Simulation summary

Task: estimate the DFT-PBE result for ordered Cd0.75Zn0.25Se (space group P-43m, no. 215).
Answer: mass density 5.287 g/cc, mean nearest-neighbor separation 2.574 Å, unit-cell edge length a 6.088 Å and average Se-site bond length (4 nearest neighbors) 2.638 Å

Q: What does PET-OMat-S (machine-learned potential) give for W2MoSi6 (space group C222) (+2.4% biaxial strain in the (100) plane)?
A: The minimum optical phonon frequency ω_min at the Γ point (imaginary modes negative) is 127.2 1/cm.

Task: estimate the DFT-PBE result for GeZr2O6 (space group I4/mmm, no. 139) (remark: doubtful).
Answer: density of states within about 0.2 eV of the Fermi energy 0.023 states/eV per atom

Q: What does r²SCAN+rVV10 give for ordered MnPS1.5Se1.5 (space group R3, no. 146)?
A: The CBM effective mass is 0.93 m_0.

Q: What does GFN1-xTB (tight binding) give for ordered Sn0.125Ge0.25Si0.625 (space group P3m1, no. 156) (at 2 GPa)?
A: The density of states within about 0.2 eV of the Fermi energy is 0.112 states/eV per atom.

Q: What does MACE-MPA-0 (machine-learned potential) give for ZnAg7 (space group Pmm2)?
A: The volume per atom is 18 Å3/atom.

Measurements on HgTe (F-43m) find a band gap of 0 eV (a semimetal, at an unstated temperature).
Task: estimate the GW (G₀W₀@PBE) result for HgTe (space group P3221).
Answer: computed E_gap 1.0 eV

Q: What does vdW-DF2 give for 1T-hafnium(IV) sulfide (space group P-3m1, no. 164)?
A: The volume per atom is 24 Å3/atom.

Experiment gives unstrained SiZrO4 (zircon, tetragonal, I41/amd) a highest zone-centre phonon of 1008 cm⁻¹ (Raman spectroscopy).
Q: What does DFT-PBE give for SiZrO4 (space group I-4m2) (-1.2% biaxial strain in the (001) plane) (remark: without LO-TO splitting)?
A: The highest phonon wavenumber at q = 0 (without LO–TO splitting) is 781 1/cm.

Q: What does DFT-r2SCAN give for tetragonal double perovskite Sr2CdWO6?
A: The volume per atom is 14 Å3/atom.

Q: What does MACE-MPA-0 (machine-learned potential) give for Co3PdCu2 (space group P3m1, no. 156)?
A: The ΔHf is 0.1 eV atom⁻¹.

Task: estimate the MACE-MPA-0+D3(BJ) (machine-learned potential) result for LiCuAg6O4 (space group C2, no. 5) (+1% biaxial strain in the (010) plane).
Answer: E(ε) − E(0) 0.806 meV per atom and direction-averaged in-plane stress σip (positive for tension) 0.914 GPa

Q: What does vdW-DF give for PbMgSeTe (space group R3m) (remark: without LO-TO splitting)?
A: The highest phonon wavenumber at q = 0 (without LO–TO splitting) is 192 1/cm.

Q: What does DFT-PBEsol give for Ni2ZnSi (space group Fm-3m) (on the lattice of Ni2ZnGe)?
A: The mean nearest-neighbor separation is 2.478 Å and the average Si-site bond length (8 nearest neighbors) is 2.478 Å.

Task: estimate the DFT-PBEsol result for a nanosheet of Ge2P2Te (+1.2% biaxial strain in its plane) (remark: doubtful).
Answer: density of states within about 0.2 eV of the Fermi energy 0.374 states/eV per atom

Q: What does revTPSS give for a nanosheet of ordered W0.5Mo0.5O3 (-1.5% biaxial strain in its plane) (remark: doubtful)?
A: The CBM depth below vacuum is 7.1 eV.

In the lab, Te (P3121) shows a band gap of 0.34 eV (crystalline Te).
Q: What does revPBE+D3(BJ) give for tellurium-I?
A: The computed E_gap is 0.0 eV.

Task: estimate the PBE+D3(BJ) result for γ-gallium monoselenide (+3% biaxial strain in the (0001) plane).
Answer: minimum optical phonon frequency ω_min at the Γ point (imaginary modes negative) 55.12 1/cm

Task: estimate the DFT-PBE result for BaCo2SbAsO8 (space group R3, no. 146) (on the lattice of BaCo2AsPO8).
Answer: magnetization M 0.5 μB/atom

Q: What does revTPSS give for MnFe3Pt4 (space group I4/mmm) (remark: not the ground state)?
A: The density of states within about 0.2 eV of the Fermi energy is 0.864 states/eV per atom, the spin polarization near the Fermi level is -43.16 % and the maximum spin magnetic moment on a single atom is 3.526 μ_B.

Task: estimate the DFT-PBEsol result for ordered In0.5Ga0.5 (space group R-3m, no. 166).
Answer: average vF 13.98 10⁵ m/s and total energy with respect to the CsCl structure type 6.06 meV per atom

In experiments on InP (F-43m), the band gap is 1.35 eV (300 K).
Task: estimate the PBE+D3(BJ) result for zincblende indium monophosphide (space group F-43m, no. 216).
Answer: computed E_gap 0.6 eV

Q: What does MACE-MPA-0 (machine-learned potential) give for TaTi2Co6 (space group C222)?
A: The ΔHf is -0.2 eV atom⁻¹.

Q: What does DFT-PBE give for SrPbSn2O6 (space group P4/mmm) (remark: doubtful)?
A: The orientationally averaged effective hole mass (harmonic average) is 1.404 m_0.

Task: estimate the DFT (LDA) result for La2FeAlO6 (space group P4/mmm, no. 123).
Answer: ΔHf -3.2 eV atom⁻¹

Q: What does DFT-PBEsol give for La2FeO4 (space group Fmmm) (remark: not the ground state)?
A: The ΔHf is -2.7 eV atom⁻¹.

Q: What does PET-OMat-S (machine-learned potential) give for GdYGe2 (space group Amm2, no. 38) (+1% biaxial strain in the (100) plane, other dimensions held)?
A: The E(ε) − E(0) is 2.385 meV per atom and the direction-averaged in-plane stress σip (positive for tension) is 1.602 GPa.

In the lab, PtNi3 (Pm-3m) shows a = 3.646 Å (295 K).
Task: estimate the DFT-PBEsol result for L12 PtNi3 (space group Pm-3m, no. 221).
Answer: mass density 13.21 g/cc, mean nearest-neighbor separation 2.545 Å, unit-cell edge length a 3.600 Å and average Ni-site bond length (12 nearest neighbors) 2.545 Å

Task: estimate the DFT-PBEsol result for 1T-palladium ditelluride (+2% uniaxial strain along [1-100]) (remark: without LO-TO splitting).
Answer: highest phonon wavenumber at q = 0 (without LO–TO splitting) 183 1/cm

Q: What does DFT-PBEsol give for CoPtPd (space group P3m1, no. 156)?
A: The density of states within about 0.2 eV of the Fermi energy is 1.054 states/eV per atom, the average vF is 3.828 10⁵ m/s, the spin polarization near the Fermi level is -63.63 % and the maximum spin magnetic moment on a single atom is 1.964 μ_B.

As measured, unstrained TeO3 (VF3-type rhombohedral (phase I, beta-TeO3), R-3c) has a band gap of 3.25 eV (powder).
Task: estimate the DFT-PBEsol result for beta-tellurium(VI) oxide (-3% biaxial strain in the (0001) plane).
Answer: computed E_gap 1.3 eV

Task: estimate the PET-OMat-S+D3(BJ) (machine-learned potential) result for ordered InSe0.75S0.25 (space group P3m1, no. 156) (P3m1 order with 0% unlike pairs).
Answer: bulk modulus 28 GPa